Calculated properties

BaCaRe2H18 in P-3m1 by PBE -> volume 9.4 Å³/atom
MgZnSe2 in P63mc by PET-MAD-S 1.6 (machine-learned potential) -> volume 24.5 Å³/atom
SiSeS in I212121 by PBEsol+D3 (remark: doubtful: it relaxed to a cell whose proportions differ from the given one's by over 8%) -> volume 22.7 Å³/atom
In2Te3 in R-3m by PBE+D4 -> volume 30.3 Å³/atom [experiment: In2Te3 (F-43m): volume 35.18 Å³/atom (diffraction)]
Ta3Mn3Sb2 in Pmm2 by SevenNet-l3i5 (machine-learned potential) -> volume 16.9 Å³/atom
Sb2SeSTe in P2/m by PBE+D3(BJ) -> volume 27.1 Å³/atom
Zr3TiO8 in P-43m by MACE-MPA-0 (machine-learned potential) -> volume 11.3 Å³/atom
Sr2TiMnO6 in P4/mmm by MACE-MPA-0 (machine-learned potential) -> volume 11.9 Å³/atom
ordered Ge0.375Sn0.25Si0.375 in Cm by PBE -> volume 25.5 Å³/atom
defect chalcopyrite ZnAl2Se4 by LDA -> volume 22.9 Å³/atom [experiment: volume 23.58 Å³/atom (diffraction)]
CdZn4S4Se in R3m by PET-MAD-S 1.6 (machine-learned potential) -> volume 21.3 Å³/atom
Nb2Cd3Sb3P in R3m by PBEsol -> volume 26.0 Å³/atom
CsPbBrCl2 in P4/mmm by r²SCAN -> volume 38.3 Å³/atom
B2AsSb in R3m by PET-OMat-S (machine-learned potential) -> volume 16.2 Å³/atom
Pd2SiGe in Pmc21 by PET-MAD-S 1.6 (machine-learned potential) -> volume 15.5 Å³/atom
PdAuCu2Sn2 in I4mm by PBE -> volume 17.9 Å³/atom
HfWN2 in P-6m2 by PBE -> volume 11.0 Å³/atom
BaZrAl4Si3Ge in Pm by MACE-MPA-0 (machine-learned potential) -> volume 21.2 Å³/atom
SnPbCGe in R3m by PET-MAD-S 1.6 (machine-learned potential) -> volume 22.7 Å³/atom
tetragonal SrHfO3 in I4/mcm by SevenNet-l3i5+D3(BJ) (machine-learned potential) -> volume 13.7 Å³/atom
luzonite-type In0.25Ga0.75P by PET-OMat-S (machine-learned potential) -> volume 22.2 Å³/atom
SnPb2Se2Te in Immm by PET-OMat-S (machine-learned potential) -> volume 31.0 Å³/atom
ordered In0.5Ga0.5S in P63mc by PET-MAD-S 1.6+D3(BJ) (machine-learned potential) -> volume 23.8 Å³/atom
HfPt2S5Te in Cm by PBE+D3(BJ) -> volume 20.6 Å³/atom